Calculations on Al5Ta (R-3c) (ε_[0001] = +0.75%, uniaxial) with DFT-LDA (remark: doubtful) yield a strain-induced change in total energy of 0.707 meV atom⁻¹.
With r2SCAN meta-GGA, we obtain for Ta5NbN3 (Cm) (+2% biaxial strain in the (001) plane, other dimensions held) an average distance from each atom to its closest neighbor of 2.176 Å, a shortest bond length from Ta to its first coordination sphere of 2.166 Å and a distance from Ta to its farthest first-shell neighbor of 2.196 Å.
Calculations on CO6Si2 (C2) with SevenNet-l3i5 (machine-learned potential) yield a G_VRH of 60.57 GPa, a VRH Young's modulus of 142.1 GPa, a Poisson's ratio νH in the Hill approximation of 0.173, a polycrystalline longitudinal sound velocity of 7.377 km s⁻¹, a polycrystalline transverse sound velocity of 4.640 km s⁻¹ and a Debye temperature (elastic) of 688.7 K.
Calculations on CoFe (Pm-3m) with DFT (PBEsol) (remark: doubtful) yield a lattice parameter a of 2.733 Å, a theoretical density of 9.333 g/cc and an average distance from each atom to its closest neighbor of 2.367 Å. In experiments on it, a = 2.855 Å (CsCl type (B2)) and the density is 8.2 g/cm³ (wairauite).
With DFT (PBEsol), we obtain for YSc2InN4 (I-4m2) (+1.6% uniaxial strain along [110], other dimensions held) an average electron effective mass of 0.29 m_0.
With PET-MAD-S 1.6 (machine-learned potential), we obtain for Cd2Zn3S3Se2 (R3m) a lowest zone-centre optic mode frequency (negative when imaginary) of 29.58 cm-1.
Calculations on Re7W (Pmmm) (ε_[100] = +3%, uniaxial) with DFT (PBEsol) yield a lattice parameter a of 2.836 Å, a cell length b of 5.486 Å, a lattice parameter c of 7.691 Å, a theoretical density of 20.64 g/cc, an average distance from each atom to its closest neighbor of 2.721 Å and a shortest bond length from W to its first coordination sphere of 2.743 Å.
Calculations on GeN4Si2Sn (I-4) with DFT-LDA yield an electronic DOS in a window of about ±0.2 eV centered on the Fermi energy of 0.137 states/eV per atom.
Calculations on cubic BaTiO3 (Pm-3m) (+0.8% biaxial strain in the (001) plane) with DFT (PBE) yield a theoretical density of 5.859 g/cc, an average distance from each atom to its closest neighbor of 2.184 Å, a shortest bond length from O to its first coordination sphere of 2.003 Å, a distance from O to its farthest first-shell neighbor of 2.031 Å and a strain along the (001) plane normal of -0.567 %. Measurements on unstrained BaTiO3 (cubic, Pm-3m) find a density of 6.017 g/cm³ (above 393 K).
With r2SCAN meta-GGA, we obtain for Ge2O10Si3 (C2) a computed electronic band gap of 5.4 eV.
With DFT (PBE), we obtain for monoclinic HfO2 (P21/c) (remark: doubtful: it includes the strain energy of another functional's geometry) a formation energy of -3.6 eV atom⁻¹. When HfO2 (P21/c) is measured, the formation enthalpy is -1145 kJ/mol (298 K, Barin thermochemical tables).
With vdW-DF-cx, we obtain for HfZr3O8 (Pmm2) (+1% biaxial strain in the (001) plane) an average electron effective mass of 0.79 m_0.
With PET-OMat-S (machine-learned potential), we obtain for C5Ge3 (P-43m) a G_VRH of 185.4 GPa, a VRH Young's modulus of 425.6 GPa, a C11 of 397.9 GPa, a C12 of 103.3 GPa, a C44 of 216.2 GPa and a Poisson's ratio νH in the Hill approximation of 0.148.
With DFT (PBE), we obtain for Si3Sn (Pmma) a computed electronic band gap of 0.0 eV.
With r2SCAN meta-GGA, we obtain for NaCl-type CuO an electronic DOS in a window of about ±0.2 eV centered on the Fermi energy of 0.734 states/eV per atom and an avg. Fermi velocity vF of 4.631 10⁵ m/s.
Calculations on CdCo4CuO8 (F-43m) with CHGNet 0.3.0 (machine-learned potential) yield a C11 of 105.7 GPa, a C12 of 116.9 GPa and a C44 of 22.10 GPa.
Calculations on NiPdPt2 (Pmmm) (ε_[010] = -2.4%, uniaxial) with EAM (force field) yield an atomic volume of 14 Å3/atom.
Calculations on O4SbTa (Cmmm) with DFT (PBEsol) yield a G_VRH of 62.63 GPa and a VRH Young's modulus of 166.5 GPa.
Calculations on Ge2ZrNbO6 (Pmm2) with revPBE (remark: doubtful: it includes the strain energy of another functional's geometry) yield a formation energy of -1.9 eV atom⁻¹.
Calculations on AlB5As6 (Amm2) with r²SCAN+rVV10 yield a computed electronic band gap of 0.0 eV.
Calculations on pyrite-type AlHO2 (ε_[001] = +0.8%, uniaxial) with SevenNet-l3i5 (machine-learned potential) yield an atomic volume of 7 Å3/atom. As measured, unstrained AlHO2 (Pnma) has a volume of 7.38 Å³/atom (diffraction).
Calculations on AlGaIn2O6 (P-6m2) with SevenNet-l3i5 (machine-learned potential) yield an atomic volume of 12 Å3/atom.
With DFT (PBE), we obtain for Sr4SSe3 (R-3m) (-1% uniaxial strain along [11-20]) a computed electronic band gap of 2.2 eV.
With rSCAN, we obtain for CaO3Ti (Imma) a computed electronic band gap of 2.7 eV. Experimentally, CaO3Ti (Pnma) has a band gap of 3.62 eV.